Computed values

According to PBE, Cs2AgInCl6 double perovskite has a theoretical density of 3.860 g/cc, an average nearest-neighbor distance ⟨d_NN⟩ of 2.824 Å, a lattice parameter a of 10.65 Å and a mean bond length between the Cl site and its 2 nearest neighbours of 2.662 Å. Measurements on Cs2AgInCl6 (Fm-3m) find a = 10.481 Å (cubic double perovskite (elpasolite), powder XRD).
According to RPBE, BaPbF2Cl2 (R-3m) has a formation enthalpy of -2.41 eV per atom.
According to PBEsol, FeCoNi (Amm2, no. 38) (-1.5% isotropic strain within the (001) plane) has a cell volume per atom of 10.5 A^3/atom.
At the LDA level, WAg (Cmmm, no. 65) shows a formation enthalpy of 0.60 eV per atom.
According to PBE+U, Ag4VOsO6 (C2) has a magnetic moment per atom of 0.33 μ_B/atom.
At the SevenNet-0 (machine-learned potential) level, ordered LiCd0.5Zn0.5F3 (R3, no. 146) (uniaxial [11-20] strain of +2.4%) shows a cell volume per atom of 11.9 A^3/atom.
According to PBEsol, K5SnAs3 (P21/c, no. 14) (+0.5% isotropic strain within the (001) plane) has an effective mass of electrons of 0.13 mₑ.
According to PBEsol, MoAg (Cmmm) has a distance from silver to the furthest atom in its first coordination sphere of 3.412 Å.